Volume, by material and method

### ZnV2O6 (C2)
| source | value | notes |
|---|---|---|
| lab | 11.07 Å³/atom | diffraction |
| PET-OMat-S (machine-learned potential) | 14.55 Å³/atom | calculated |
| DFT-PBE | 14.08 Å³/atom | calculated |
| DFT-PBEsol | 13.07 Å³/atom | calculated |
| SevenNet-0 (machine-learned potential) | 14.67 Å³/atom | calculated |
| PET-OMAD-S (machine-learned potential) | 13.59 Å³/atom | calculated |

### B2 MnZn
| source | value | notes |
|---|---|---|
| lab | 14.47 Å³/atom | diffraction |
| DFT-PBEsol | 12.72 Å³/atom | calculated |
| SevenNet-0 (machine-learned potential) | 13.63 Å³/atom | calculated |
| DFT (r2SCAN) | 14.1 Å³/atom | calculated |
| vdW-DF | 14.11 Å³/atom | calculated |
| OFR2 | 13.83 Å³/atom | calculated |
| DFT (LDA) | 12.11 Å³/atom | calculated |
| hybrid DFT (HSE06) | 15.53 Å³/atom | calculated |
| DFT-PBE | 13.85 Å³/atom | calculated |

### LiSrSb (Pnma)
| source | value | notes |
|---|---|---|
| lab | 27.29 Å³/atom | diffraction |
| DFT (r2SCAN) | 27.53 Å³/atom | calculated |
| PET-OMAD-S (machine-learned potential) | 26.48 Å³/atom | calculated |
| DFT-PBE | 27.67 Å³/atom | calculated |
| HSE06+D3 | 25.34 Å³/atom | calculated |
| hybrid DFT (HSE06) | 27.36 Å³/atom | calculated |
| DFT (LDA) | 25.62 Å³/atom | calculated |
| r²SCAN+D3 | 26.86 Å³/atom | calculated |
| r²SCAN+rVV10 | 27.14 Å³/atom | calculated |

### In6WO12 (R-3)
| source | value | notes |
|---|---|---|
| lab | 12.19 Å³/atom | diffraction |
| PET-MAD-S 1.6 (machine-learned potential) | 12.32 Å³/atom | calculated |
| DFT (r2SCAN) | 12.32 Å³/atom | calculated |
| PET-OMAD-S+D3(BJ) (machine-learned potential) | 12.16 Å³/atom | calculated |
| SevenNet-l3i5+D3(BJ) (machine-learned potential) | 12.65 Å³/atom | calculated |
| hybrid DFT (HSE06) | 12.27 Å³/atom | calculated |
| MACE-MPA-0+D3(BJ) (machine-learned potential) | 12.65 Å³/atom | calculated |
| DFT-PBEsol | 12.34 Å³/atom | calculated |
| DFT-PBE | 12.78 Å³/atom | calculated |

### Na6Nb8O15(PO4)5 (R32)
| source | value | notes |
|---|---|---|
| lab | 12.78 Å³/atom | diffraction |
| DFT (r2SCAN) | 12.84 Å³/atom | calculated |

### ZnSb2O4 (P42/mbc)
| source | value | notes |
|---|---|---|
| lab | 15.28 Å³/atom | diffraction |
| DFT (r2SCAN) | 15.56 Å³/atom | calculated |
| r²SCAN+rVV10 | 15.2 Å³/atom | calculated |
| HSEsol | 15.04 Å³/atom | calculated |
| hybrid DFT (HSE06) | 15.79 Å³/atom | calculated |
| r²SCAN+D4 | 15.29 Å³/atom | calculated |

### CsAg3S2 (C2/m)
| source | value | notes |
|---|---|---|
| lab | 24.09 Å³/atom | diffraction |
| PBEsol+D3(BJ) | 22.01 Å³/atom | calculated |
| DFT (r2SCAN) | 24.45 Å³/atom | calculated |
| PET-OMat-S (machine-learned potential) | 25.1 Å³/atom | calculated |
| DFT-PBEsol | 23.13 Å³/atom | calculated |
| r²SCAN+rVV10 | 23.7 Å³/atom | calculated |
| PET-OMAD-S+D3(BJ) (machine-learned potential) | 21.63 Å³/atom | calculated |
| DFT-PBE | 25.16 Å³/atom | calculated |
| MACE-MPA-0 (machine-learned potential) | 25.31 Å³/atom | calculated |